Simulation summary

| Compound | Symmetry | Functional | Result | expt. |
|---|---|---|---|---|
| Li3PaPb2S6 | C2/m | HSE06 | calculated least direct gap 2.44 eV; calculated band gap with spin-orbit coupling 2.23 eV; calculated least direct gap with spin-orbit coupling 2.32 eV | - |
| BaCo3NiO8 | R-3m | r2SCAN+U | calculated least direct gap 0.36 eV | - |
| AgInSiS4 | I-4 | HSE06 | calculated least direct gap 3.25 eV; calculated band gap with spin-orbit coupling 2.91 eV | - |
| zavaritskite (BiFO) | - | GW (G₀W₀@r2SCAN) | calculated least direct gap 4.98 eV; quasiparticle weight at valence top 0.77; quasiparticle weight at conduction bottom 0.84; calculated band gap with spin-orbit coupling 4.51 eV; calculated least direct gap with spin-orbit coupling 4.51 eV | band gap = 3.4 eV, band gap = 3.93 eV (powder, diffuse reflectance) |